1. Zr2CN (space group Fd-3m, No. 227): DFT (r2SCAN) density ρ 6.88 g/cc, E_hull (compound itself excluded from the hull) 8 meV/atom, cohesive energy (E_coh) 7.47 eV atom⁻¹, electronic density of states at the Fermi level N(EF) 0.25 per eV per atom
2. Mg2SiTe4 (space group I-4, No. 82): the study of doping limits (r²SCAN+rVV10, against HSE06's band edges) EF − EV at the p-type doping limit 0.38 eV, n-type Fermi-level pinning position below the conduction band edge 0.48 eV, doping limit (lesser of n-type and p-type) 0.38 eV
3. GaAl3O6 (space group Pc), interstitial Au: r²SCAN, against HSE06's band edges donor depth below Ec 1.81 eV, distance of the deepest charge transition level from the closer band edge 2.35 eV
4. Ba2Y2(CN2)5 (space group C2/m): DFT (r2SCAN) density ρ 3.71 g/cc, E_hull (compound itself excluded from the hull) 33 meV/atom, cohesive energy (E_coh) 6.07 eV atom⁻¹
5. Li4Cu2AsP (space group Pmn21, No. 31): DFT (r2SCAN) computed smallest direct gap 0.91 eV
6. alpha-Al2O3 (space group R-3c): hybrid DFT (HSE06) computed smallest direct gap 8.10 eV [measured: band gap 8.8 eV (α, direct)]
7. (21-30)-oriented LaNi2Ru3 surface (space group P6/mmm, No. 191): DFT (r2SCAN) surface energy γ 2.0 J/m²
8. CeThO4 (space group R-3m, No. 166): r²SCAN+rVV10 net spin moment 0.0 μB per atom
9. Li2BaGeTe4 (space group I-42m): hybrid DFT (HSE06) computed band gap 0.9 eV
10. N-wollastonite (YSiO2N) (space group C2/c, No. 15), (110) surface plane: DFT (r2SCAN) surface energy γ 1.4 J/m²
11. Zr2TiGe2C2 (space group P-3m1), (0001) surface, slab: large: BEEF-vdW, on RPBE's structures H adsorption energy (BEEF-vdW) -0.26 eV, E_ads of OH (BEEF-vdW) -0.31 eV, BEEF-vdW adsorption energy difference E_ads(H) − E_ads(OH) 0.06 eV
12. K2InGaTe4 (space group I-42m, No. 121): r²SCAN+rVV10 density ρ 4.90 g/cc, E_hull (compound itself excluded from the hull) 2 meV/atom, cohesive energy (E_coh) 3.05 eV atom⁻¹
13. (001)-oriented LiRh2O4 surface (space group P2/m, No. 10): DFT (r2SCAN) surface energy γ 0.4 J/m²
14. CaIrO3 (space group Pnma, No. 62): DFT (r2SCAN) weighted surface energy of the Wulff shape 1.07 J/m², surface area fraction of the dominant form on the equilibrium crystal shape 43 %
15. Rb4Nb9O16 (space group Cm, No. 8): DFT (r2SCAN) density ρ 5.81 g/cc, E_hull (compound itself excluded from the hull) 30 meV/atom, cohesive energy (E_coh) 6.15 eV atom⁻¹, electronic density of states at the Fermi level N(EF) 0.19 per eV per atom
16. TiVN (space group P4/nmm): DFT (r2SCAN) bulk modulus B 242 GPa
17. GaVO4 (space group P-1, No. 2): DFT (r2SCAN) weighted surface energy of the Wulff shape 0.62 J/m², surface area fraction of the dominant form on the equilibrium crystal shape 30 %, flatness of the Wulff construction 1.35, elongation of the crystal's equilibrium form 1.12, Wulff shape sphericity Ψ 0.87, E_f of a 5 nm nanoparticle -2.269 eV atom⁻¹
18. YCuTe2 (space group P3m1): DD-RSH-CAM with spin-orbit coupling computed band gap 1.0 eV [measured: YCuTe2 (low-temperature trigonal, P-3m1): band gap 0.6 eV (ceramic)]
19. Ba8ScHf3Ta4O24 (space group Pm-3m, No. 221): DFT (r2SCAN) formation enthalpy -3.4 eV atom⁻¹
20. CdGa2Se4 (space group R3, No. 146): r²SCAN+rVV10 mean atomic volume 27 Å3/atom [measured: CdGa2Se4 (I-4): volume 25.28 Å³/atom (diffraction)]
21. CuGe64 (space group R-3m, No. 166): DFT (r2SCAN) formation enthalpy 0.0 eV atom⁻¹
22. La2OsPtAl2 (space group Pmc21): DFT (r2SCAN) net spin moment 0.0 μB per atom
23. Ge6B7As6N7 (space group P-6, No. 174): DFT (r2SCAN) formation enthalpy -0.8 eV atom⁻¹
24. (10-14)-oriented TlMg6Zn7Te7Se7 surface (space group R3, No. 146): DFT (r2SCAN) (remark: may be polar) surface energy γ 0.5 J/m²